When Pt2Al3 (P-3m1) is calculated with PBEsol, the E_form is -1.00 eV per atom. As measured, Pt2Al3 (P-3m1) has a formation enthalpy of -475 kJ/mol (quoted from the de Boer and Pretorius compilations). We ran optB86b-vdW on ordered Mg0.4Cd0.4Zn0.2Te (Imm2) (remark: doubtful: it includes the strain energy of another functional's geometry) and found that its E_form is -0.57 eV per atom. When Cs3Cd2Cl7 (I4/mmm) is calculated with r2SCAN, the E_form is -1.89 eV per atom. When LaInTe2 (Amm2) is calculated with PBEsol, the E_form is -1.13 eV per atom. We ran r2SCAN on In2H2I3Br (Fmm2) and found that its E_form is -0.42 eV per atom. When AlGa3S6 (P1) is calculated with WC, the E_form is -0.77 eV per atom. We ran r2SCAN on HfZr2Ta3Mn6 (Cmmm) and found that its E_form is -0.02 eV per atom. When RaIn2H6 (R3m) is calculated with HSE06 (remark: doubtful: it includes the strain energy of another functional's geometry), the E_form is 0.08 eV per atom. When Ga2Al2N3Sb (Cm) is calculated with SOGGA, the E_form is -0.34 eV per atom. When HfNb2TaC4 (Pmmm) is calculated with HSE06 (remark: doubtful: it includes the strain energy of another functional's geometry), the E_form is -0.80 eV per atom. When KGeAs (P3m1) is calculated with PET-OMat-S (machine-learned potential), the E_form is -0.31 eV per atom. We ran MACE-MPA-0 (machine-learned potential) on La4Zn2O (I4/mmm) and found that its E_form is -0.98 eV per atom. We ran HSE06 on Pd2NiGe4 (R-3m) and found that its E_form is -0.30 eV per atom. When Sn2F3I (Cmcm) is calculated with PET-MAD-S 1.6 (machine-learned potential), the E_form is -2.00 eV per atom. We ran r2SCAN+SOC on In7P4Sb3 (R3m) (remark: doubtful: it includes the strain energy of another functional's geometry) and found that its E_form is -0.26 eV per atom. When W3V2C5 (P-6m2) is calculated with optB86b-vdW, the E_form is -0.21 eV per atom. We ran LDA on ZrMo2N (P4/nmm) (remark: doubtful: it includes the strain energy of another functional's geometry) and found that its E_form is -1.04 eV per atom. We ran r2SCAN on SnGe4Si (P3m1) and found that its E_form is 0.06 eV per atom. We ran r2SCAN on Mg2Sn2P3As (C2) and found that its E_form is -0.41 eV per atom. We ran r2SCAN on K2SCl6 (C2/m) and found that its E_form is -1.17 eV per atom. We ran PBEsol on Ca2OS (R-3m) and found that its E_form is -2.51 eV per atom. We ran r2SCAN on Au2TiF6 (P-31m) and found that its E_form is -2.20 eV per atom. When CsScS2O8 (P-3m1) is calculated with SevenNet-0 (machine-learned potential), the E_form is -2.10 eV per atom. In experiments on CsScS2O8 (phase not stated), the formation enthalpy is -2592 kJ/mol. When Y3PtNi2 (P4/mmm) is calculated with PBEsol, the E_form is -0.62 eV per atom. When Cd6ZnSe7 (R3m) is calculated with PET-OMat-S (machine-learned potential), the E_form is -0.63 eV per atom. We ran PBEsol on Mn3Pb (Pm-3m) (remark: not the ground state) and found that its E_form is 0.52 eV per atom. When Zr2Pd (C2/m) is calculated with r2SCAN+SOC (remark: doubtful: it includes the strain energy of another functional's geometry), the E_form is -0.50 eV per atom. When RuCuO3 (Pmmm) is calculated with r2SCAN, the E_form is -0.78 eV per atom. When Ca3Cd2P4 (C2/m) is calculated with HSE06, the E_form is -0.85 eV per atom. We ran PBEsol on ordered Ti0.5Zr0.5SnBi (P4mm) and found that its E_form is -0.32 eV per atom. When WPt2Cu (Pmmm) is calculated with PET-MAD-S 1.6 (machine-learned potential), the E_form is -0.25 eV per atom. When ordered InP0.4As0.6 (I-4m2) is calculated with LDA, the E_form is -0.20 eV per atom.